C10H9BrO2 (P-1): calculated and measured properties

Volume: calculated: r²SCAN+rVV10 9.93 Å³/atom | expt.: 10.37 Å³/atom (123 K, diffraction); 10.47 Å³/atom (100 K, diffraction); 10.82 Å³/atom (150 K, diffraction)